First-principles data

Measurements on InNaS2 (R-3m) find a volume of 20.76 Å³/atom (diffraction). DFT (PBEsol) predicts that InNaS2 (space group R-3m, rhombohedral) has a volume of 20.7 A^3/atom.

DFT-LDA predicts that AlB2N2P (space group I-4m2, tetragonal) ((001) plane strained biaxially by +2.4%) has a volume of 9.4 A^3/atom.

SevenNet-0 (machine-learned potential) predicts that HfTi3CN3 (space group P4mm, tetragonal) has a volume of 10.4 A^3/atom.

In experiments on unstrained YS (Fm-3m), the volume is 20.65 Å³/atom (diffraction). r2SCAN meta-GGA gives rock-salt YS (space group Fm-3m) (+1% uniaxial strain along [110]) a volume of 21.2 A^3/atom.

DFT (PBEsol) gives AgLi3Br4 (space group Pm-3m, cubic) a volume of 21.2 A^3/atom.

rVV10 gives B2 CoAl (space group Pm-3m) (-0.5% biaxial strain in the (001) plane) a volume of 11.6 A^3/atom.

PET-OMAD-S (machine-learned potential) gives W7Mo (space group Pm-3) a volume of 15.9 A^3/atom.

In the lab, TiC (Fm-3m) shows a volume of 10.13 Å³/atom (diffraction). vdW-DF-cx gives rock-salt TiC (space group Fm-3m) a volume of 10.0 A^3/atom.

Experimentally, NaH (Fm-3m) has a volume of 14.53 Å³/atom (diffraction). DFT (PBE) gives NaH (space group Fm-3m) a volume of 14.2 A^3/atom.

PET-OMAD-S (machine-learned potential) gives Al3AsSb2 (space group P3m1) (-1.5% uniaxial strain along [0001]) a volume of 26.8 A^3/atom.

When CaCl2 (Pnnm) is measured, the volume is 28.09 Å³/atom (diffraction). DFT (PBEsol) gives CaCl2 (space group Fm-3m, cubic) a volume of 24.3 A^3/atom.

Experiment gives KF (Fm-3m) a volume of 19.11 Å³/atom (diffraction). DFT (PBE) predicts that rock-salt KF has a volume of 19.9 A^3/atom.

As measured, Hg2La (P6/mmm) has a volume of 25.83 Å³/atom (diffraction). r2SCAN meta-GGA gives Hg2La (space group P6/mmm, hexagonal) a volume of 26.7 A^3/atom.

As measured, CaCO3 (R-3c) has a volume of 12.14 Å³/atom (diffraction). DFT (PBEsol) gives calcite CaCO3 a volume of 12.2 A^3/atom.

DFT-LDA gives ScKO2 (space group R-3m, rhombohedral) a volume of 12.9 A^3/atom.

PET-OMat-S (machine-learned potential) gives Ta2TiC3 (space group I4/mmm, tetragonal) a volume of 10.9 A^3/atom.